Computed values

## WTaHfNaO8 (I-4, #82)
r2SCAN results
volume: 11.4 Å3/atom

## Sb2O3 (Fd-3m, #227)
G0W0 with the Bethe-Salpeter equation (from r²SCAN) results
remark: estimated for the indirect exciton, with the direct one at 4.72 eV
theoretical optical energy gap from BSE on top of G0W0: 4.48 eV
lab value: optical gap = 4.0 eV (roughly, for indirect transitions, at an unstated temperature, by optical measurements)

## Sc2Ni2Pb intermetallic (Cmmm, #65)
r2SCAN results
ΔH_f: -0.49 eV atom⁻¹

## rubidium copper antimonide (Rb2CuSb) (Cmcm, #63)
r2SCAN results
ΔH_f: -0.39 eV atom⁻¹

## cesium copper zirconium fluoride (Cs2Cu3ZrF12) (R-3m, #166)
HSE06 results
ΔH_f: -2.72 eV atom⁻¹

## YRhGe3 (I4mm)
r2SCAN results
ρ_calc: 7.21 g/cc
atomization energy per atom: 4.89 eV atom⁻¹
Fermi-level density of states: 0.277 per eV per atom

## iron molybdenum bromide (FeMoBr6) (P-31m, #162)
r²SCAN+U results
ΔH_f: -0.75 eV atom⁻¹

## manganese oxide (MnO) (Pbca, #61)
r2SCAN results
largest local moment: 3.85 μ_B
net magnetization: 0.00 T
magnetic energy difference ΔE = E_other − E_FM (lowest-energy other order): -209 meV per magnetic atom
lab value: MnO (rock-salt, Fm-3m): ordered moment = 4.7 μB (for Mn)

## MgMn3Te4 (Pmma)
a study of an altermagnet's splitting in HSE06 (with r²SCAN+rVV10's k-mesh correction) results
average altermagnetic spin splitting (HSE06): 0.113 eV

## silver barium holmium telluride (AgBaHoTe3) (Cmcm, #63)
PBE results
ρ_calc: 6.71 g/cc
energy above the convex hull of competing phases: -25 meV atom⁻¹

## MgS2 (Pnnm)
r2SCAN results
shear modulus G: 35.7 GPa
Young's modulus: 90.6 GPa

## KSbO3 (P-31m)
r2SCAN results
theoretical band gap: 3.51 eV

## CrTi2VO8 (C2)
r2SCAN results
ρ_calc: 4.07 g/cc
energy above the convex hull of competing phases: 61 meV atom⁻¹
atomization energy per atom: 6.21 eV atom⁻¹

## GdUIr4 (F-43m)
r2SCAN results
ΔH_f: -0.73 eV atom⁻¹

## zinc cobalt fluoride (ZnCoF6) (R-3, #148), element: Li
r²SCAN+U results
average binding energy of interstitial Li: 6.02 eV atom⁻¹
mean lithium intercalation potential: 6.02 V
volume expansion upon Li insertion: 12.6 %
number of Li atoms inserted per formula unit: 1
energy above the convex hull of competing phases when fully loaded with lithium: 36 meV atom⁻¹

## PdRhO2 (R-3m)
PBE results
magnetization M: 0.00 μ_B/atom

## B1 KI
r²SCAN+U results
volume: 44.6 Å3/atom
lab value: volume = 44.09 Å³/atom (diffraction)

## V2Li7O2Cl9 (Immm, #71)
r²SCAN+U+rVV10 results
ρ_calc: 2.53 g/cc
energy above the convex hull of competing phases: 19 meV atom⁻¹

## CsCuCdSe2 (I-4m2)
HSE06 results
theoretical E_g^dir: 2.04 eV

## strontium lanthanum aluminum oxide (Sr3La2Al2O9) (I4/mmm, #139)
r2SCAN results
ΔH_f: -3.39 eV atom⁻¹

## Ba(OH)Cl·2H2O (P4/nmm, #129)
r²SCAN+rVV10 results
ρ_calc: 3.05 g/cc
energy above the convex hull of competing phases: 41 meV atom⁻¹
atomization energy per atom: 3.96 eV atom⁻¹

## Hg2As2PBr (C2/c, #15)
r²SCAN+rVV10 results
volume: 24.4 Å3/atom

## Si2NCl7 (P1)
r²SCAN+D4 results
theoretical band gap: 3.93 eV

## Cu2AlBS4 (Pmn21)
r²SCAN+rVV10 results
theoretical band gap: 1.93 eV